Q: What does r2SCAN meta-GGA give for B2 TiRu(100)?
A: The vacuum work function is 3.17 eV.

Task: estimate the r2SCAN+rVV10 result for NaLiNdCuOSeS [Pmmn].
Answer: crystal density 4.93 g/cm3

Q: What does r2SCAN+rVV10 give for the (221̄) facet of lead telluride Pb₂Te₃ [C2/c]?
A: The surface energy σ is 0.34 J m-2.

Task: estimate the r2SCAN meta-GGA result for the Tb-Pt-Sn compound Tb₆Pt₄Sn₃ [I4/mcm].
Answer: shear modulus 33 GPa and E 85 GPa

Task: estimate the r2SCAN+rVV10, against HSE06's band edges result for interstitial H in AgCuSiSe₃ [Cc].
Answer: defect donor level below the conduction band edge 0.79 eV, acceptor ionization energy 0.56 eV, depth of the deepest CTL from the closest band edge 0.56 eV and defect formation energy of interstitial hydrogen in the +1 charge state for EF at the top of the valence band 0.91 eV

Task: estimate the vdW-DF3-opt2 result for W₃Se₂S₄ [Cm].
Answer: E_exfol 23.3 meV/Å²

Task: estimate the HSE06 hybrid DFT result for Ru2TiSi [Fm-3m].
Answer: computed Eg^dir 1.25 eV and computed electronic band gap Eg with SOC included 0.70 eV
As measured, it has a band gap of 0.24 eV (polycrystal).

Q: What does r2SCAN meta-GGA give for the Cr-Pt-Ga compound CrPt₄Ga₂ [P2/m]?
A: The crystal density is 15.61 g/cm3, the energy above the lowest-energy combination of other phases is 73 meV/atom, the E_coh per atom is 5.07 eV atom⁻¹ and the electronic density of states at the Fermi level N(EF) is 0.40 per eV per atom.

Task: estimate the r2SCAN meta-GGA result for the (0001) surface of Ca3Ge2 [R-3].
Answer: surface energy σ 0.73 J m-2

Task: estimate the r2SCAN+rVV10 result for the Sr-Ni compound SrNi [P6₃/mmc].
Answer: volume 28.1 A^3/atom

Q: What does r2SCAN meta-GGA give for KAgHgGeS4 [I-4]?
A: The volume is 24.1 A^3/atom.

Task: estimate the r2SCAN meta-GGA result for the palladium germanide Pd₁₃Ge₂ [P1̄].
Answer: shear modulus 33 GPa and E 92 GPa

Task: estimate the HSE06 hybrid DFT result for CsCu₂NbSe₂S₂ [Cc].
Answer: computed Eg^dir 2.63 eV

Task: estimate the r2SCAN meta-GGA result for the lithium molybdenum sulfide Li₂Mo₃S₄ [P1̄].
Answer: enthalpy of formation -1.08 eV atom⁻¹

Q: What does r2SCAN meta-GGA give for the copper scandium oxide CuScO₃ [Pnma]?
A: The maximum local magnetic moment is 0.84 Bohr magnetons and the saturation magnetisation μ_0M_s is 0.00 T.

Task: estimate the r2SCAN meta-GGA result for LiSr₁₅(O₂)₁₆(010) [P1].
Answer: surface energy σ 0.58 J m-2